DFT results

compound & symmetry & system & theory & calculated minimum direct band gap [eV] & measured \\
\hline
Ag$_2$InGaTe$_4$ (silver indium gallium telluride) & I-4 & at 2 GPa & r2SCANh & 1.329 & AgGa0.5In0.5Te2 (alloy, I-42d): band gap = 1.12 eV (film, 295 K, optical absorption edge) \\
ScAs$_3$S$_6$ & R3m & on the lattice of ScAs3Se6 & DD-r2SCANH & 1.566 & - \\
TiSn$_3$C$_4$ (titanium tin carbide) & R3m & - & HSEsol & 2.462 & - \\
wurtzite boron monoarsenide & P6$_3$mc & -3% uniaxial strain along [0001] & mTASK & 2.344 & unstrained BAs (zinc blende, F-43m): smallest direct gap = 4.12 eV (300 K, spectroscopic ellipsometry) \\